First-principles data

| Formula | Symmetry | Case | experiment | Method | Remark | Result |
|---|---|---|---|---|---|---|
| Co4MoTi5 | P4/mmm | neutral titanium vacancy (V_{Ti}) (site 2 of 3), 40-atom supercell | - | BEEF-vdW | - | density of states within about 0.4 eV of the Fermi energy 1.079 states/eV per atom |
| AlRu6Ti5 | Immm | - | - | r²SCAN | - | density of states within about 0.4 eV of the Fermi energy 0.308 states/eV per atom |
| In2Mg3Pd4 | P-3m1 | - | - | r2SCAN+rVV10 | - | density of states within about 0.4 eV of the Fermi energy 0.353 states/eV per atom |
| HfNi2Te3 | C2/m | - | - | GGA-PBEsol | - | density of states within about 0.4 eV of the Fermi energy 0.774 states/eV per atom |
| NOTi6 | P-31c | - | - | r2SCAN+D3(BJ) | - | density of states within about 0.4 eV of the Fermi energy 0.603 states/eV per atom |
| cubic Laves phase Ir2Np | - | - | ordered moment = 0.6 μB (polycrystal, for Np, 237Np Mössbauer hyperfine field) | BEEF-vdW | - | density of states within about 0.4 eV of the Fermi energy 2.073 states/eV per atom; spin polarisation in the vicinity of the Fermi level 68.47 %; largest local magnetic moment (spin contribution) 3.706 μ_B |
| Hf4Pd4Te15Cl | P3m1 | - | - | optB88-vdW | - | density of states within about 0.4 eV of the Fermi energy 0.397 states/eV per atom |
| Hf2Nb2SeS3Te4 | P1 | - | - | vdW-DF3-opt1 | doubtful: the average over energy may be far from the value at the Fermi level itself, and can even change the other way | density of states within about 0.4 eV of the Fermi energy 0.492 states/eV per atom |
| Co3Cu | P-6m2 | palladium on the copper site (Pd_{Cu}), x_Pd = 12.5% | - | GGA-PBEsol | - | density of states within about 0.4 eV of the Fermi energy 0.971 states/eV per atom; spin polarisation in the vicinity of the Fermi level -52.05 %; total magnetization of the cell 38.37 μ_B; largest local magnetic moment (spin contribution) 1.692 μ_B |
| B2CoIr5Mg2 | P4/mbm | neutral iridium vacancy (V_{Ir}) (4-fold site), 40-atom supercell | - | GGA-PBEsol | - | density of states within about 0.4 eV of the Fermi energy 0.561 states/eV per atom; spin polarisation in the vicinity of the Fermi level -23.80 %; total magnetization of the cell 8.963 μ_B; largest local magnetic moment (spin contribution) 1.774 μ_B |
| NiAs-type AlP | P63/mmc | Sb substituting for Al, 1 in 18 | - | GGA-PBEsol | - | density of states within about 0.4 eV of the Fermi energy 0.144 states/eV per atom |
| TiS | P63/mmc | Ta substituting for Ti, 1 in 18 | - | r²SCAN | - | density of states within about 0.4 eV of the Fermi energy 0.593 states/eV per atom |
| Ag6TeO8 | R-3 | neutral Ag vacancy, 30-atom cell | - | SOGGA | - | density of states within about 0.4 eV of the Fermi energy 0.382 states/eV per atom |
| CIn2La6O | Fm-3m | boron on the carbon site (B_{C}), 1/4 substitution | - | GGA-PBEsol | - | density of states within about 0.4 eV of the Fermi energy 0.632 states/eV per atom |
| AlHf3N | Cmcm | - | - | HSE | - | density of states within about 0.4 eV of the Fermi energy 0.381 states/eV per atom |
| Ir3V2Zn | P4/mmm | neutral zinc-on-vanadium antisite defect (Zn_{V}), 24-atom supercell | - | HSE | - | density of states within about 0.4 eV of the Fermi energy 0.508 states/eV per atom |
| Ca2Pt2In3Sn | Cm | Zn substituting for In (next to 5 Ca, 3 In, 3 Pt and 1 Sn), 16.7% Zn | - | r2SCAN+SOC | - | density of states within about 0.4 eV of the Fermi energy 0.367 states/eV per atom |
| Ba4F4IrRh3Sb4 | I-42m | - | - | GGA-PBEsol | - | density of states within about 0.4 eV of the Fermi energy 0.491 states/eV per atom; energy relative to the composition-weighted average of BaRhSbF and BaIrSbF in their P4/nmm forms -0.771 meV per atom |
| Co2PtTi | P42/mmc | scandium on the titanium site (Sc_{Ti}), 1/8 substitution | - | v2-sregTM | - | density of states within about 0.4 eV of the Fermi energy 0.749 states/eV per atom; spin polarisation in the vicinity of the Fermi level -57.72 %; total magnetization of the cell 14.85 μ_B; largest local magnetic moment (spin contribution) 1.218 μ_B |
| BaSr2Mg | C2/m | - | - | optB88-vdW | - | density of states within about 0.4 eV of the Fermi energy 1.054 states/eV per atom |
| Cu3AsS4 | P-43m | Sb substituting for As, 1 in 4 | - | HSE | - | density of states within about 0.4 eV of the Fermi energy 0.119 states/eV per atom |
| Rh3Sc2Y | P4/mmm | neutral rhodium vacancy (V_{Rh}) (13-fold site), 24-atom supercell | - | vdW-DF-cx | - | density of states within about 0.4 eV of the Fermi energy 0.536 states/eV per atom |
| Ge4Ir | P3121 | tantalum on the germanium site (Ta_{Ge}) (site 2 of 3), 1/24 substitution | - | r2SCAN+D3(BJ) | - | density of states within about 0.4 eV of the Fermi energy 0.210 states/eV per atom |
| BNi3Zn2 | C2/m | - | - | WC | - | density of states within about 0.4 eV of the Fermi energy 0.409 states/eV per atom |